1. Al2 N1 P1 [#156], at 3 GPa: DFT (r2SCAN) cell volume per atom 14.6 Å3/atom
2. Na2 S3 Se1 Ta2 [#156]: r2SCAN+rVV10+SOC m<sub>e</sub>* 0.51 m₀
3. Zn2SSe [I-42d], +1% biaxial strain in the (110) plane: hybrid DFT (HSE06) computed E<sub>g</sub>^dir 2.669 eV, E<sub>strain</sub> 1.733 meV per atom, average of the two in-plane principal stresses (tension taken as positive) 1.281 GPa
4. Cl4 K2 Ni1 [#123]: DFT (LDA) E<sub>form</sub> -1.56 eV/atom
5. Ag2Sb2O7 [C2/m]: N12 (remark: doubtful: it relaxed to a cell whose proportions differ from the given one's by over 8%) computed energy gap 0.00 eV
6. ordered Mg<sub>0.25</sub>Zn<sub>0.75</sub>S [#12], lattice parameters set to MgCd<sub>3</sub>S<sub>4</sub> values: hybrid DFT (HSE06) frequency of the lowest Γ-point optical mode (negative values denote imaginary frequencies) -99.93 cm-1
7. P1 Ta1 [#109], -2.4% axial strain in the [110] direction: WC cell volume per atom 15.4 Å3/atom
8. Ti8NbVCo2 [I4/mmm], +2% biaxial strain in the (001) plane: MACE-MPA-0 (machine-learned potential) cell volume per atom 15.6 Å3/atom
9. Al3 Ga4 N5 P2 [#8]: DFT-PBEsol cell volume per atom 13.2 Å3/atom
10. Ca2 Eu1 Zn2 [#65]: MACE-MPA-0 (machine-learned potential) G<sub>Hill</sub> 13.74 GPa, modulus of elasticity (Hill average) 35.18 GPa, polycrystalline Poisson's ratio ν (Hill average) 0.280, longitudinal sound speed in the polycrystalline material 3.343 km s⁻¹, polycrystalline transverse sound velocity 1.849 km s⁻¹, Debye characteristic temperature from elastic data 197.4 K
11. K1 Li1 O4 S1 [#82]: DFT (r2SCAN) cell volume per atom 15.8 Å3/atom; vs measured: K1 Li1 O4 S1 (P63): volume 14.12 Å³/atom (diffraction)
12. MgPb4SSe4 [R3m]: DFT (LDA) E<sub>form</sub> -0.44 eV/atom